Simulation summary

GGA-PBE run on tetragonal rubidium tetrafluoroborate (P4/mbm) (remark: without LO-TO splitting) finished: highest Γ-point phonon frequency = 1298 cm⁻¹
GGA-PBE run on δ2-molybdenum mononitride, uniaxial strain ∥ [1-100]: +1% finished: volume = 10.1 A^3/atom [measured: unstrained MoN (P63mc): volume 10.01 Å³/atom (diffraction)]
GGA-PBEsol run on HfWTi2Si4 (Pm), -1.5% biaxial strain in the (001) plane finished: volume = 14.6 A^3/atom
WC run on alpha-lithium gallate, uniaxial strain ∥ [11-20]: +2.4% (remark: doubtful) finished: hole eff. mass (directional harmonic avg.) = 1.606 m_0
MACE-MPA-0 (machine-learned potential) run on tetragonal CsO2 (I4/mmm), at 2 GPa finished: minimum optical phonon frequency ω_min at the Γ point (imaginary modes negative) = 125.1 cm⁻¹
r2SCAN meta-GGA run on Al8O8TeSe3 (C2/m), at 5 GPa finished: computed bandgap = 0.45 eV
WC run on rhombohedral GeSi3 (R3m) finished: computed bandgap = 0.43 eV
MS2 run on orthorhombic Pb2HfTiO6 (Pmm2), -1.6% equibiaxial strain in (001) (remark: doubtful) finished: hole eff. mass (directional harmonic avg.) = 0.527 m_0
r2SCAN meta-GGA run on monoclinic Ti2MoPtSi4 (Pm) finished: E_f = -0.48 eV atom⁻¹
PW91 run on BiSbSeTe2, two-dimensional structure, in-plane uniaxial ε = +3%, ⊥ shortest lattice translation finished: electron affinity = 4.54 eV
GGA-PBE run on monoclinic zirconia (C2/m) finished: computed Eg^dir = 4.568 eV [measured: ZrO2 (monoclinic, P21/c): smallest direct gap 5.3 eV (electron energy loss spectroscopy)]
PET-OMat-S (machine-learned potential) run on rhombohedral MoAl5 (R-3c) finished: volume = 15.4 A^3/atom [measured: volume 15.47 Å³/atom (diffraction)]
PW91 run on tetragonal NaScNb2O6 (P4/mmm) finished: volume = 12.6 A^3/atom
optB88-vdW run on HfSSe (P-3m1) finished: volume = 24.0 A^3/atom
GGA-PBE run on Ca2FeVO6 (P4/mmm) finished: magnetization M = 0.25 μB per atom
r2SCAN+SOC run on Ga4Sn3Pb (I-42m) (remark: doubtful: it includes the strain energy of another functional's geometry) finished: E_f = 0.17 eV atom⁻¹
GGA-PBE run on rhombohedral InGa4P3As2 (R3m), uniaxial strain ∥ [0001]: +3% finished: a-axis length = 3.997 Å, c-axis length = 51.00 Å, density = 4.493 g/cm³, average distance from each atom to its closest neighbor = 2.464 Å, minimum first-shell coordination distance d_min of P = 2.431 Å, maximum first-shell P–neighbour separation r_max = 2.618 Å
GGA-PBEsol run on orthorhombic manganese sulfide (Cmc21) finished: volume = 19.4 A^3/atom [measured: MnS (F-43m): volume 21.95 Å³/atom (diffraction)]
SCAN run on TiNbN2 (P4/mmm), -0.8% uniaxial strain along [001] finished: computed bandgap = 0.00 eV
rev-vdW-DF2 run on trigonal Ge2Al2Te5 (P-3m1), at p = 4 GPa finished: a-axis length = 4.015 Å, c-axis length = 16.15 Å, density = 6.166 g/cm³, average distance from each atom to its closest neighbor = 2.810 Å, minimum first-shell coordination distance d_min of Al = 2.695 Å, maximum first-shell Al–neighbour separation r_max = 2.925 Å
GGA-PBE run on Nb6PtPd (P4/mmm), -0.5% biaxial strain in the (110) plane finished: a-axis length = 4.494 Å, c-axis length = 6.818 Å, density = 10.36 g/cm³, average distance from each atom to its closest neighbor = 2.821 Å, minimum first-shell coordination distance d_min of Nb = 2.820 Å, maximum first-shell Nb–neighbour separation r_max = 3.409 Å
r2SCAN meta-GGA run on monoclinic AuAlSb4O12 (P2/m), +1.6% biaxial strain parallel to (010), zero out-of-plane strain (remark: doubtful) finished: N(E) within ~0.4 eV of EF = 0.090 states/eV per atom
PBE+U run on monoclinic Ba5Ni4CO13 (Pm) finished: magnetization M = 0.17 μB per atom
SevenNet-0 (machine-learned potential) run on CuGaCr2Se6 (R3) (remark: doubtful: it relaxed to a cell whose proportions differ from the given one's by over 8%) finished: elastic constant C44 = 1.51 GPa
GGA-PBE run on CsCl-type TiAu (remark: without LO-TO splitting) finished: highest Γ-point phonon frequency = 126 cm⁻¹
MACE-MPA-0 (machine-learned potential) run on trigonal Ga6NP3Sb2 (P3m1) finished: compression modulus = 63 GPa
GGA-PBEsol run on trigonal Cd6S5Se (P3m1) finished: Debye characteristic temperature from elastic data = 210.0 K
PET-OMat-S (machine-learned potential) run on tetragonal Ba2SrPbHf4O12 (I4/mmm), uniaxial strain ∥ [100]: -1.6% finished: elastic strain energy = 2.716 meV/atom, axial stress under uniaxial loading (tensile positive) = -3.761 GPa
PET-OMat-S (machine-learned potential) run on GaInSb2Te6, sheet finished: E_f = -0.17 eV atom⁻¹
SevenNet-l3i5 (machine-learned potential) run on rock-salt rubidium bromide (Fm-3m), +2% equibiaxial strain in (001) finished: volume = 45.1 A^3/atom [measured: unstrained RbBr (Fm-3m): volume 40.65 Å³/atom (diffraction)]
GGA-PBEsol run on Sn3Si7 (R3m), +3% uniaxial strain along [11-20], other dimensions held finished: N(E) within ~0.2 eV of EF = 0.054 states/eV per atom, elastic strain energy = 8.052 meV/atom, axial stress under uniaxial loading (tensile positive) = 3.572 GPa
HSE06 hybrid DFT run on CdZnBr4, sheet, on the lattice of CdZnCl4 finished: electron affinity = 3.03 eV